Compound; Space group; System; Theory; Remark; Result; experiment
tetragonal SnTa; #139; -; LDA; -; "electronic DOS in a window of about ±0.2 eV centered on the Fermi energy 0.795 states/eV per atom; average electron speed at the Fermi level 3.902 10⁵ m/s"; -
Sb2AlNAs2; P-3m1; -; PET-OMAD-S (machine-learned potential); -; formation energy per atom 0.26 eV/atom; -
Hf3Mo2C3N2; I4/mmm; -; HSE06; -; V/N 11.2 Å³ per atom; -
tetragonal HfPd12TiV2; #139; -; r2SCAN; doubtful: it includes the strain energy of another functional's geometry; formation energy per atom -0.52 eV/atom; -
tetragonal AlHf2V; #123; in the Hf2VIn lattice; r2SCAN; doubtful: the cells may be in different spin or electronic states, so their differences needn't come from the stated change; "electronic DOS in a window of about ±0.2 eV centered on the Fermi energy 0.470 states/eV per atom; average electron speed at the Fermi level 3.318 10⁵ m/s"; -
triclinic C18H4F4N4Te4; #2; -; r2SCAN+D3(BJ); -; formation energy per atom -0.02 eV/atom; -
monoclinic HgPb2S5Sn2; #8; +1% isotropic strain within the (001) plane; PET-OMat-S (machine-learned potential); -; V/N 26.8 Å³ per atom; -
tetragonal Nb3Ta5; #123; -; SevenNet-l3i5 (machine-learned potential); -; incompressibility 191 GPa; -
monoclinic AgIn2Ni; #11; -; PBEsol; -; "electronic DOS in a window of about ±0.2 eV centered on the Fermi energy 0.457 states/eV per atom; GH 20.30 GPa; Young's modulus (Voigt–Reuss–Hill average) 56.69 GPa; polycrystalline Poisson's ratio ν (Hill average) 0.396; speed of sound (longitudinal, polycrystalline) 3.583 km s⁻¹; polycrystalline shear wave velocity 1.485 km s⁻¹"; -
trigonal Al2AsInP2; #156; -; HSE06; -; formation energy per atom -0.53 eV/atom; -
La4PdAuSn8; Cm; -; SOGGA; -; calculated electronic band gap 0.00 eV; -
PbRuO3; P21/m; at 8 GPa; mTASK; -; calculated minimum vertical band gap 0.688 eV; -
rhombohedral S3SnZn; #148; -; PBE0; -; calculated electronic band gap 2.93 eV; -
orthorhombic Al2Ga2MgO8Zn; #44; -1.5% isotropic strain within the (001) plane; HSE06; -; V/N 9.8 Å³ per atom; -
L12 FePt3; #221; +1.6% isotropic strain within the (001) plane; PBEsol; not the ground state; V/N 14.5 Å³ per atom; unstrained FePt3 (Pm-3m): volume 14.42 Å³/atom (diffraction)
orthorhombic Ge4HfMo2Zr3; #38; -; PET-OMat-S (machine-learned potential); -; formation energy per atom -0.65 eV/atom; -
HfZrTiS3Se3; Cm; -; rev-vdW-DF2; -; V/N 22.5 Å³ per atom; -
Sm2FeGe4; Amm2; -; PBEsol; -; formation energy per atom -0.56 eV/atom; -
monoclinic Br2Cl2NaTl; #8; -; HSE06+D3; -; calculated minimum vertical band gap 2.871 eV; -
rhombohedral O12Sc6W; #148; -1% uniaxial deformation along [1-100]; HSE06; -; V/N 11.3 Å³ per atom; unstrained O12Sc6W (R-3): volume 11.64 Å³/atom (diffraction)
SrSn2NiF8; P2/m; -; HSE06; -; net magnetization 0.17 Bohr magnetons per atom; -
Fe6Co2PdNi; P4mm; -; WC; -; net magnetization 2.03 Bohr magnetons per atom; -
Ag4CoAl5; P4/mmm; -; r2SCAN; -; "electronic DOS in a window of about ±0.2 eV centered on the Fermi energy 0.272 states/eV per atom; spin polarization near EF 0.16 %; maximum spin magnetic moment on a single atom 0.936 Bohr magnetons"; -
rhombohedral Al3Ir3Ti2; #166; -; PET-OMat-S (machine-learned potential); -; "elastic constant C44 80.73 GPa; polycrystalline Poisson's ratio ν (Hill average) 0.252; speed of sound (longitudinal, polycrystalline) 5.396 km s⁻¹; polycrystalline shear wave velocity 3.107 km s⁻¹; θD^el 416.3 K"; -